Formula & Symmetry & Case & Method & Remark & Result & lab value \\
\hline
RuAl & P213 & on the lattice of PtAl & r2SCAN+SOC & - & computed E$_{gap}$ 0.0 eV & unstrained RuAl (Pm-3m): band gap = 0 eV (metallic, no gap) \\
CaYPt2 & P4/mmm & - & DFT (PBEsol) & - & Debye temperature (elastic) 231.9 K & - \\
MgTa2O6 & Amm2 & - & MACE-MPA-0 (machine-learned potential) & - & volume 18 Å^3/atom & MgTa2O6 (P42/mnm): volume = 11.38 Å³/atom (diffraction) \\
Cs2Rb2CdP2 & R-3m & - & r2SCAN meta-GGA & - & average electron effective mass 0.31 m0 & - \\
Sn$_2$RuCo$_3$Mn$_2$ & Fmmm & - & AM05 & - & magnetic moment per atom 1.1 μB/atom & - \\
ordered MgS$_{0.5}$Se$_{0.5}$ & P$\bar{4}$m2 & under uniaxial strain of +2.4% in the [001] direction & r2SCAN meta-GGA & - & volume 24 Å^3/atom & - \\
CuScSSe & C2/m & - & SevenNet-l3i5+D3(BJ) (machine-learned potential) & - & bulk modulus K 67 GPa & - \\
GaInSTe$_2$ & Cc & (001) plane strained biaxially by -1.5% & DFT (PBEsol) & - & volume 30 Å^3/atom & - \\
orthorhombic perovskite NbKO$_3$ & - & sheared by +1.12% between the [001] and [100] axes & HISS & - & computed direct gap E$_g$,dir 5.208 eV & - \\
RuBa$_2$N$_2$ & I4/mmm & - & MACE-MPA-0 (machine-learned potential) & - & volume 24 Å^3/atom & - \\
Sn$_2$Nb$_3$Hf & Amm2 & - & MACE-MPA-0 (machine-learned potential) & - & arithmetic mean of the Voigt and Reuss shear moduli 60.37 GPa; polycrystalline Young's modulus (Hill) 159.3 GPa; maximum zone-centre phonon frequency ω$_{max}$ of the modelled cell 169.0 cm^-1; excess enthalpy over a mechanical mixture of I4/mmm Nb$_2$Sn and I4/mmm Hf$_2$Sn -10.83 meV/atom; isotropic Poisson ratio (VRH) 0.319; longitudinal sound velocity v$_l$ (polycrystalline) 4.844 km s⁻¹ & - \\
ordered In$_{0.25}$Ga$_{0.75}$P$_{0.75}$As$_{0.25}$ & R3m & (0001) plane strained biaxially by -0.5% & MS0 & doubtful: the differences between the cells may be largely numerical noise or rounding & ΔE vs. the undeformed cell -0.800 meV/atom & - \\
Ge$_2$HfO$_4$ & P4$_2$/mbc & - & r2SCANh & - & computed E$_{gap}$ 2.8 eV & - \\
Ba3V2O8 & R-3m & -0.75% uniaxial strain along [1-100] & HSE06+BSE & - & E$_b$^exc of the direct-exciton ground state 1.957 eV; refractive index at 589 nm including excitonic effects 2.001 & - \\
CdHgSeTe & Pm & +1.6% uniaxial strain along [001], other dimensions held & N12 & - & lowest zone-center optical phonon frequency (negative if imaginary) 24.60 cm^-1 & - \\
Nb$_2$Ta$_2$AsN$_3$ & Pmm2 & (001) plane strained biaxially by -0.8% & MACE-MPA-0 (machine-learned potential) & doubtful: it relaxed to a cell whose proportions differ from the given one's by over 8% & ΔE vs. the undeformed cell 1.919 meV/atom; mean in-plane stress σ$_∥$ (positive = tensile) -3.003 GPa & - \\
Sn$_2$PtBaSi & I4mm & - & DFT (PBEsol) & - & bulk modulus K 77 GPa & - \\
Sn$_2$S & P6$_3$/mmc & - & HSE06 hybrid DFT & - & volume 24 Å^3/atom & - \\
GaKGe & P6$_3$/mmc & fixed KGaSi cell & DFT-LDA & - & lowest zone-center optical phonon frequency (negative if imaginary) 43.57 cm^-1 & - \\
ThCr2Si2-type Co$_2$SrSi$_2$ & I4/mmm & (001) plane strained biaxially by -0.5% & r2SCAN meta-GGA & - & lowest zone-center optical phonon frequency (negative if imaginary) 154.1 cm^-1 & - \\
Al$_2$Zn$_2$La & P4/mmm & - & MACE-MPA-0 (machine-learned potential) & - & lowest zone-center optical phonon frequency (negative if imaginary) 103.1 cm^-1 & - \\
AsSeCl & P3m1 & - & GLLB-SC & - & direction-averaged hole mass m$_h$ (harmonic mean) 0.964 m0 & - \\
ZnAg$_5$ & P$\bar{6}$m2 & - & HSE06 hybrid DFT & - & computed E$_{gap}$ 0.0 eV & - \\
AlGa$_3$BSb$_5$ & Imm2 & - & HISS & - & computed direct gap E$_g$,dir 0.781 eV & - \\